## Gd2O5Sr2 (space group R3m, No. 160)
r²SCAN results
calculated band gap: 3.1 eV

## NiAs2O4 (space group P42/mbc)
r²SCAN+U results
net moment: 0.0 μB per atom

## GeSb2Se5 (space group R-3m)
r²SCAN+rVV10 results
density: 5.89 g/cm³
energy above competing phases: 174 meV/atom
cohesive energy: 3.01 eV/atom
states at Fermi level: 0.18 per eV per atom

## FeS6Sc2Ta (space group P31m, No. 157)
r²SCAN+rVV10 results
density: 4.40 g/cm³
energy above competing phases: 62 meV/atom
cohesive energy: 5.55 eV/atom
states at Fermi level: 0.13 per eV per atom

## BFe2Mn (space group Pnma, No. 62), (011) surface plane
PBEsol results
work function: 4.2 eV

## Ba2As (space group I4/mmm), (112) surface
r²SCAN+rVV10 results
work function: 2.4 eV

## AgLi4O3 (space group Pmmm, No. 47)
r²SCAN results
energy of formation: -1.5 eV per atom

## Nd2Zr3N3 (space group P21/c)
r²SCAN results
density: 7.21 g/cm³
energy above competing phases: 53 meV/atom
states at Fermi level: 0.57 per eV per atom

## LiAgSn2F10·2H2O (space group P1, No. 1)
HSE06 results
calculated band gap: 4.2 eV

## MnNi4 (space group I4/m, No. 87)
r²SCAN results
shear modulus: 90 GPa
Young's modulus: 234 GPa
experiment: MnNi4 (alloy, Fm-3m): Young's modulus 191 GPa (nanoindentation)

## Al2GeSe6Zn (space group P2, No. 3)
r²SCAN+rVV10 results
density: 4.51 g/cm³
cohesive energy: 3.70 eV/atom

## CuF (space group Fm-3m)
r²SCAN results
density: 6.04 g/cm³
cohesive energy: 3.34 eV/atom
states at Fermi level: 0.616 per eV per atom

## silicon ditelluride (space group P-3m1, No. 164)
vdW-DF-cx results
volume: 27 Å³ per atom

## Ga2O5Sn2 (space group P2_1/c, No. 14)
r²SCAN+rVV10 results
energy of formation: -1.8 eV per atom

## copper monoxide (space group C2/c, No. 15)
r²SCAN+U results
density: 6.64 g/cm³
experiment: CuO (monoclinic, C2/c): density 6.45 g/cm³ (293 K)

## Hf2Si3Bi2 (space group Pm)
r²SCAN+rVV10 results
net moment: 0.0 μB per atom

## AlFe3Ti2 (space group Cmcm, No. 63)
r²SCAN results
net moment: 0.6 μB per atom

## Cu2Mg2O3 (space group Pmn2_1, No. 31)
r²SCAN results
density: 5.43 g/cm³
energy above competing phases: 54 meV/atom
cohesive energy: 4.68 eV/atom
states at Fermi level: 0.06 per eV per atom

## NbO5V (space group Pnma, No. 62)
r²SCAN+rVV10 results
density: 3.24 g/cm³
energy above competing phases: 19 meV/atom
cohesive energy: 6.41 eV/atom

## bismuthyl fluoride (space group P2_13, No. 198)
DD-RSH-CAM with spin-orbit coupling results
calculated excess of the least direct gap over the band gap by DD-RSH-CAM: 0.02 eV

## SbSe3 (space group P1, No. 1)
r²SCAN+rVV10 results
energy of formation: -0.1 eV per atom

## A15 molybdenum, treated as non-magnetic
r²SCAN results
energy of formation: 0.1 eV per atom

## CaS3V2 (space group R-3c, No. 167)
HSE06 results
calculated least direct gap: 3.37 eV

## Mn3NiY2 (space group R-3m, No. 166)
r²SCAN results
density: 5.99 g/cm³
energy above competing phases: 59 meV/atom
cohesive energy: 3.90 eV/atom
states at Fermi level: 0.84 per eV per atom